Simulation summary

We ran DFT (LDA) on rock salt Ga0.75Sc0.25N with Gd on 8.33% of the cation sites (stress-free, one quasi-random Ga32Sc12Gd4N48 cell) (remark: not checked against measurements) and found that its lattice constant a is 4.339 Å.
We ran DFT-PBEsol on rutile TiO2 with 1 Ti replaced by Sr and 2 O by F in a supercell of 8 formula units (Imm2 symmetry, lowest in energy of the configurations tested, relaxed at zero stress, axes as in ideal rutile (a ≤ b)) (remark: not checked against measurements) and found that its lattice constant a is 4.975 Å, its lattice constant b is 4.975 Å, its lattice constant c is 2.974 Å, its volume per formula unit is 36.17 Å³ and its largest deviation of a cell angle from 90° is 10.6 degrees.
We ran r²SCAN+rVV10 on (La, Al) co-substituted perovskite SrTiO3 (1 La on Sr sites and 1 Al on Ti sites per 4 formula units) (lowest arrangement found, (001) film clamped to the lattice of SrVO3, space group P2, pseudocubic axes a ≤ b) (remark: not checked against measurements; for one orientation of the dopants) and found that its lattice constant a is 3.818 Å, its lattice constant b is 3.818 Å, its lattice constant c is 3.918 Å, its volume per formula unit is 57.13 Å³ and its mean bond angle at the anions that join octahedra is 171.7 degrees.
We ran DFT (LDA) on zinc-blende GaN doped with 6.25% Ca on the cation sublattice and compensated by 2.08% vacancies on the N sublattice (fully relaxed, single Ga45Ca3N47 SQS) (remark: not checked against measurements) and found that its lattice constant a is 4.497 Å.
When ZrIrSn [#189] is calculated with DFT-r2SCAN, the lattice constant a is 7.314 Å and the lattice constant c is 3.745 Å. Experimentally, it has a = 7.32, c = 3.661 Å (diffraction).
We ran DFT (LDA) on anatase TiO2 with 1 Zr for Ti in 8 formula units ((101) film at +2% biaxial strain, space group P1, the ideal anatase cell's axes) (remark: not checked against measurements) and found that its lattice constant a is 3.723 Å, its lattice constant b is 3.844 Å, its lattice constant c is 9.765 Å, its volume per formula unit is 34.92 Å³ and its largest deviation of a cell angle from 90° is 1.7 degrees.
When polar orthorhombic (Pca21) Hf0.5Zr0.5O2 with uncompensated vacancies on 1.56% of the O sites ((001) film at -2% biaxial strain, one quasi-random Hf16Zr16O63 cell) is calculated with DFT-r2SCAN (remark: not checked against measurements), the lattice constant a is 5.158 Å, the lattice constant b is 4.951 Å and the lattice constant c is 5.138 Å.
We ran r²SCAN+rVV10 on Sc-doped rocksalt AlN with 8.33% of the cation sites substituted (fully relaxed, single Al44Sc4N48 SQS) and found that its lattice constant a is 4.081 Å.
We ran DFT (LDA) on wurtzite Ga0.75Sc0.25N doped with 16.7% B on the cation sites (fully relaxed, single Ga28Sc12B8N48 SQS) (remark: not checked against measurements) and found that its lattice constant a is 3.147 Å and its lattice constant c is 4.991 Å.
When perovskite BaSnO3 ((001) film at -1% biaxial strain, space group I4/mcm, pseudocubic axes a ≤ b) is calculated with DFT-PBEsol (remark: not checked against measurements; functionals give different space groups), the lattice constant a is 4.081 Å, the lattice constant b is 4.081 Å, the lattice constant c is 4.159 Å, the volume per formula unit is 69.27 Å³ and the mean bond angle at the anions that join octahedra is 173.4 degrees.
When polar orthorhombic (Pca21) Hf0.5Zr0.5O2 with Al on 6.25% of the cation sites and compensating vacancies on 1.56% of the O sites ((001) film, +1% biaxial strain, one Hf15Zr15Al2O63 SQS) is calculated with DFT-PBEsol (remark: not checked against measurements), the lattice constant a is 5.283 Å, the lattice constant b is 5.065 Å and the lattice constant c is 5.016 Å.
We ran DFT-r2SCAN on B2 MgPd (remark: the lattice has imaginary phonons at 295 K in one or more functionals) and found that its lattice constant a is 3.154 Å. Measurements on MgPd (Pm-3m) find a = 3.17 Å (B2).
We ran r²SCAN+rVV10 on wurtzite GaN co-doped with Mg (8.33% of cation sites) and Ti (8.33% of cation sites) (fully relaxed, single Ga40Mg4Ti4N48 SQS) (remark: not checked against measurements) and found that its lattice constant a is 3.204 Å and its lattice constant c is 5.173 Å.
We ran DFT-PBEsol on MnP-type PdSi [Pnma] and found that its lattice constant a is 5.5593 Å, its lattice constant b is 3.436 Å and its lattice constant c is 6.0857 Å. In experiments on PdSi (Pnma), a = 5.617, b = 3.391, c = 6.153 Å (diffraction, on the paper's own axes).
When a rutile cell of 12 TiO2 formula units with 2 Ti replaced with In and 1 O atom removed (most stable configuration found, fully relaxed, Pm symmetry, ideal rutile axes, a ≤ b) is calculated with DFT (LDA) (remark: not checked against measurements; the rutile cell can't hold a distortion that may lower it), the lattice constant a is 4.602 Å, the lattice constant b is 4.602 Å, the lattice constant c is 3.012 Å, the volume per formula unit is 31.87 Å³ and the largest deviation of a cell angle from 90° is 2.3 degrees.
When charge-compensated La/Ce co-doped polar orthorhombic HfO2 (Pca2_1) with La on 6.25% and Ce on 3.12% of cation sites and vacancies on 1.56% of O sites (fully relaxed, single Hf29La2CeO63 SQS) is calculated with DFT-HSE06 (remark: not checked against measurements), the lattice constant a is 5.284 Å, the lattice constant b is 5.074 Å and the lattice constant c is 5.128 Å.
We ran r²SCAN+rVV10 on wurtzite GaN with Ca on 25% of the cation sites and Zr on 25% of the cation sites (stress-free, one quasi-random Ga24Ca12Zr12N48 cell) (remark: not checked against measurements) and found that its lattice constant a is 3.467 Å and its lattice constant c is 5.272 Å.
When polar orthorhombic (Pca21) Hf0.5Zr0.5O2 ((111) film at -3% biaxial strain, one quasi-random Hf16Zr16O64 cell) is calculated with r²SCAN+rVV10 (remark: not checked against measurements), the lattice constant a is 5.178 Å, the lattice constant b is 4.990 Å and the lattice constant c is 5.016 Å.
When hexagonal HfRuP is calculated with RPBE (remark: the lattice has imaginary phonons at 295 K in one or more functionals), the lattice constant a is 6.4702 Å and the lattice constant c is 3.8105 Å. In the lab, it shows a = 6.414, c = 3.753 Å (powder X-ray diffraction).
When wurtzite ZnO doped with 25% Ca on the cation sites ((0001) film, -3% biaxial strain, one Zn36Ca12O48 SQS) is calculated with r²SCAN+rVV10 (remark: not checked against measurements), the lattice constant a is 3.269 Å and the lattice constant c is 5.419 Å.
We ran DFT-PBEsol on wurtzite Al0.75Sc0.25N with Ga on 8.33% of the cation sites ((0001) film at +3% biaxial strain, one quasi-random Al32Sc12Ga4N48 cell) (remark: not checked against measurements) and found that its lattice constant a is 3.326 Å and its lattice constant c is 4.835 Å.
When ZrO2 (Pca2₁) doped with Si at 6.25% of the cation sublattice (fully relaxed, single Zr30Si2O64 SQS) is calculated with DFT-PBEsol (remark: not checked against measurements), the lattice constant a is 5.290 Å, the lattice constant b is 5.038 Å and the lattice constant c is 5.049 Å.
We ran DFT (LDA) on wurtzite AlN with Y on 16.7% of the cation sites ((0001) film at -1% biaxial strain, one quasi-random Al40Y8N48 cell) (remark: not checked against measurements) and found that its lattice constant a is 3.174 Å and its lattice constant c is 5.074 Å.
When TiO2 (anatase, 16 f.u.) with 2 of the Ti sites occupied by Gd and 1 of the O sites vacant (space group P1, fully optimized lattice, most stable atomic arrangement found, axes referred to ideal anatase with a ≤ b) is calculated with DFT (LDA) (remark: not checked against measurements; the anatase cell is probably only metastable), the lattice constant a is 3.746 Å, the lattice constant b is 3.773 Å, the lattice constant c is 9.983 Å, the volume per formula unit is 35.28 Å³ and the largest deviation of a cell angle from 90° is 0.3 degrees.